When Sc5InN6 [C2/m] (under biaxial strain of +1% in the (001) plane) is calculated with PBE, the lattice parameter a is 16.84 Å, the unit-cell parameter b is 3.256 Å, the unit cell dimension c is 5.552 Å, the density is 4.907 g/cm³, the average nearest-neighbor distance is 2.245 Å and the shortest In nearest-neighbour distance is 2.322 Å.
We ran PBE on Tl2ZnTiS4 [C2/m] and found that its theoretical minimum direct band gap is 0.474 eV.
We ran PBEsol+U on Mg3Zn2CdO6 [P31m] and found that its lowest optical phonon frequency at Γ (imaginary shown as negative) is 111.5 cm^-1.
When Ir2Co3Ni [C2/m] (under uniaxial strain of +2.4% in the [001] direction) is calculated with PBEsol, the V/N is 12 Å^3/atom.
When InGa2Al5N8 [P-42m] is calculated with PBE (remark: doubtful), the direction-averaged hole mass mh (harmonic mean) is 0.559 m_0.
When AgCoAl [I4mm] is calculated with MACE-MPA-0 (machine-learned potential), the V/N is 14 Å^3/atom.
When Ga2S2Te [I4_1md] (external pressure of 4 GPa) is calculated with GW (G0W0@PBE), the theoretical minimum direct band gap is 2.952 eV.
When Hf4ZrW3C8 [Cm] (+1.2% biaxial strain in the (001) plane) is calculated with PBEsol, the V/N is 12 Å^3/atom.
When Zn2AsBr [P3m1] is calculated with RPBE+D3, the theoretical energy gap is 0.0 eV.
We ran LDA (VWN) on YNiC2 [Amm2] and found that its theoretical energy gap is 0.0 eV.
We ran MS2 on a two-dimensional structure of HfVS4 (biaxial in-plane strain ε = +1%) and found that its electron work function is 6.2 eV.
We ran PBE on HfW3Mo2N6 [C2/m] ((001) plane strained biaxially by -3.6%, remaining dimensions unchanged) and found that its average nearest-neighbor distance is 2.141 Å, its shortest Mo nearest-neighbour distance is 2.132 Å and its distance from molybdenum to the furthest atom in its first coordination sphere is 2.216 Å.
When In3Ga2P2As3 [R3m] (external pressure of 3 GPa) is calculated with PBEsol, the V/N is 24 Å^3/atom.
When NbZr3Se8 [Pmm2] is calculated with PBE+D3(BJ), the ΔHf is -1.1 eV/atom.
When NbCrN2 [P4/mmm] (under uniaxial strain of +1.5% in the [100] direction) is calculated with PBEsol, the net magnetic moment μ is 0.6 Bohr magnetons per atom.
When Ti3Nb2C2N3 [Imm2] is calculated with r2SCAN, the lattice parameter a is 3.071 Å, the unit-cell parameter b is 4.341 Å, the unit cell dimension c is 15.42 Å, the density is 6.389 g/cm³, the average nearest-neighbor distance is 2.154 Å and the shortest C nearest-neighbour distance is 2.124 Å.
When Ag5AuSn2 [Amm2] is calculated with revTPSS, the V/N is 18 Å^3/atom.
We ran WC on Cu2SiP2Cl2 [Fmm2] (remark: doubtful) and found that its direction-averaged hole mass mh (harmonic mean) is 0.450 m_0.
When HfTa3O8 [Cmmm] is calculated with MACE-MPA-0 (machine-learned potential), the bulk modulus B0 is 299 GPa.
We ran LAK on Ti2MoS2Se4 [P3m1] (remark: doubtful: it includes the strain energy of another functional's geometry) and found that its ΔHf is -1.0 eV/atom.
When SbGaAs2 [Pm] is calculated with PET-OMAD-S (machine-learned potential) (remark: without LO-TO splitting), the highest Γ-point phonon frequency is 258 cm^-1.
We ran MACE-MPA-0 (machine-learned potential) on SnGeSSe [Pmc2_1] (remark: doubtful: it relaxed to a cell whose proportions differ from the given one's by over 8%) and found that its ΔHf is -0.3 eV/atom.
When W2Mo2Ru3Rh [Pm] (under uniaxial strain of -3.6% in the [100] direction) is calculated with r2SCAN, the distance from molybdenum to the furthest atom in its first coordination sphere is 2.808 Å and the average strain perpendicular to the loading direction is 1.346 %.
We ran PET-OMAD-S (machine-learned potential) on wurtzite InAs [P63mc] (+2% uniaxial strain along [1-100]) (remark: without LO-TO splitting) and found that its highest Γ-point phonon frequency is 206 cm^-1. Experimentally, InAs (P63mc) has a highest zone-centre phonon of 217.2 cm⁻¹ (nanostructure, 78 K, Raman scattering).
We ran revPBE on Ti3TaCo8 [R3m] and found that its net magnetic moment μ is 0.2 Bohr magnetons per atom.
When a two-dimensional structure of WSeTe is calculated with PBEsol (remark: doubtful), the conduction band minimum below the vacuum level is 3.2 eV.
We ran WC on Ba2MgOsO6 [Fm-3m] (at 3 GPa) and found that its net magnetic moment μ is 0.2 Bohr magnetons per atom.
When a two-dimensional structure of HfTaSSe3 (biaxial in-plane strain ε = +1.6%) is calculated with PET-MAD-S 1.6 (machine-learned potential), the E_strained − E_unstrained is 5.483 meV per atom and the average in-plane stress σ2D (+ tensile, − compressive) is 1.405 N/m.
When SiSn [F-43m] (under uniaxial strain of +2% in the [111] direction) is calculated with PBE, the E_strained − E_unstrained is 3.696 meV per atom and the axial stress under uniaxial loading (tensile positive) is 2.118 GPa.
When Al3InAs4 [P-43m] is calculated with GFN1-xTB (tight binding), the V/N is 23 Å^3/atom.
We ran rev-vdW-DF2 on Hf2Ti2CN3 [R-3m] (+4.5% uniaxial strain along [0001]) and found that its DOS within ~0.2 eV of EF is 0.352 states/eV per atom.
We ran SevenNet-l3i5 (machine-learned potential) on Pb6SSe2Te3 [C2] (under biaxial strain of +2.4% in the (100) plane) and found that its E_strained − E_unstrained is 4.410 meV per atom and its mean in-plane stress σ∥ (positive = tensile) is 0.872 GPa.